Simulation summary

| Formula | Symmetry | System | experiment | Functional | Remark | Result |
|---|---|---|---|---|---|---|
| AgW₄ | I4/mmm | - | - | MACE-MPA-0 (machine-learned potential) | without LO-TO splitting | highest phonon wavenumber at q = 0 (without LO–TO splitting) 159 cm-1 |
| RuTiCa₂Ba₂O₈ | Amm2 | - | - | r2SCAN meta-GGA | doubtful: it includes the strain energy of another functional's geometry | mixing energy relative to BaCaRuO₄ and BaCaTiO₄ in the I4mm structure -9.307 meV per atom |
| AlLiSi | P4/nmm | - | AlLiSi (F-43m): volume 17.38 Å³/atom (diffraction) | DFT (PBEsol) | - | average volume per atom 17 Å3/atom |
| ZrHfC₂ | P4/mmm | - | - | SevenNet-l3i5 (machine-learned potential) | - | bulk modulus B_0 233 GPa |
| Si₄CGe₃ | Amm2 | neutral Ge on the Si site (Ge_Si) (next to 4 Ge), supercell of 32 atoms | - | DFT (PBEsol) | - | average DOS within approximately ±0.4 eV of the Fermi level 0.160 states/eV per atom |
| HfTa2C3 | Immm | under -1.5% of biaxial strain in the (001) plane ({110} on the underlying cubic axes) | - | DFT-LDA | - | average DOS within approximately ±0.4 eV of the Fermi level 0.267 states/eV per atom |
| B2 TiRu | Pm-3m | neutral Ru-on-Ti antisite, 32-atom cell, Ti-rich | - | PET-MAD-S 1.6 (machine-learned potential) | - | defect formation energy 4.2 eV |
| Sr₃As₄ | Fdd2 | - | volume 28.30 Å³/atom (diffraction) | DFT (PBEsol) | - | average volume per atom 28 Å3/atom |
| Al₄Ga | C2/m | (001) surface plane, t_film = 12.1 Å | - | MACE-MPA-0 (machine-learned potential) | - | specific surface energy 1.0 J/m² |
| Si₃C | P3m1 | - | - | Tersoff (force field) | - | average volume per atom 14 Å3/atom |
| SnPbHg₂ | Cmmm | - | - | PET-OMAD-S (machine-learned potential) | doubtful: it relaxed to a cell whose proportions differ from the given one's by over 8% | ΔH_f 0.0 eV/atom |
| HgCdTe₂ | R3m | neutral Hg on the Te site (Hg_Te) (next to 1 Cd and 3 Hg), supercell of 28 atoms | - | DFT (PBE) | - | mean outward relaxation of the nearest neighbours around the defect 0.144 Å; largest displacement magnitude among host-lattice atoms 0.451 Å |
| BaSrTi₂O₆ (BST50) | R3m | neutral missing O atom (v_O) (5-fold site), relative to the pure elements, supercell of 40 atoms | - | DFT (PBEsol) | - | defect formation energy 5.3 eV |
| Re₂Nb₂TaSc | Imm2 | Zr replacing Nb (Zr_Nb), 8.33% Zr substitution | - | r2SCAN meta-GGA | - | average DOS within approximately ±0.4 eV of the Fermi level 0.490 states/eV per atom |
| ZrCo₂Si₂ | I4/mmm | (100) surface plane, t_film = 5.6 Å | - | vdW-DF-cx | doubtful: it includes the strain energy of another functional's geometry | specific surface energy 3.1 J/m² |
| ZrCrO₃ | Pnma | N replacing O (N_O) (2-fold site), 8.33% N substitution | - | BLYP | not the ground state; doubtful: the moment doesn't fit the electron count, so bands are partly filled on this k-mesh | total spin magnetic moment of the cell 14.48 μB; largest local spin magnetic moment μ_spin 3.449 μB |